NbAu2 in P6/mmm by LAK → unit cell dimension a 4.737 Å, c-axis lattice parameter 2.792 Å; vs observed: a = 4.61, c = 2.72 Å (diffraction)
monoclinic Zn<sub>2</sub>MoO<sub>4</sub>(TeO<sub>3</sub>) in P2<sub>1</sub>, #4 by B3LYP → ΔE<sub>f</sub> -1.70 eV per atom
cubic Cu<sub>3</sub>N (cuprous nitride) in Pm-3m, #221 by r²SCAN → V/N 13.6 A^3/atom; vs observed: volume 13.87 Å³/atom (diffraction)
hexagonal Lu (lutecium) in P6<sub>3</sub>/mmc, #194 by HSE06+D3 → V/N 28.7 A^3/atom; vs observed: volume 29.69 Å³/atom (diffraction)
K2ReH9 in P-62m, on the r2SCAN structure by G0W0 from HSE06 → theoretical bandgap 8.11 eV
γ-CuTi-type TiAg by LAK → ΔE<sub>f</sub> 0.02 eV per atom; vs observed: formation enthalpy -3.199 kJ/mol (powder, direct synthesis calorimetry)
chalcopyrite cadmium tin diphosphide by GGA-PBE → unit cell dimension a 5.977 Å, c-axis lattice parameter 11.722 Å; vs observed: a = 5.901, c = 11.514 Å (chalcopyrite, 298 K)
2H-stannic sulfide by PBE0 (remark: the highest polar mode's) → frequency of the q = 0 transverse optical mode 356 cm-1
Au in Fm-3m by GGA-PBEsol → V/N 17.0 A^3/atom; vs observed: volume 16.88 Å³/atom (293 K, diffraction)
LBO (LBO) in Pna2<sub>1</sub>, #33 by r²SCAN → unit cell dimension a 8.390 Å, cell length b 7.353 Å; vs observed: a = 8.452, b = 7.387, c = 5.202 Å (148 K, diffraction, on the paper's own axes)
GaSb (gallium(III) antimonide) by HSEsol (remark: of the electrons alone, at long wavelengths) → real part of the refractive index 3.71, Δn 0.000; vs observed: refractive index 3.8 (at 2200 nm)
orthorhombic BiO(IO<sub>3</sub>) (bismuthyl iodate) in Pca2<sub>1</sub>, #29 by vdW-DF2 → ΔE<sub>f</sub> -0.88 eV per atom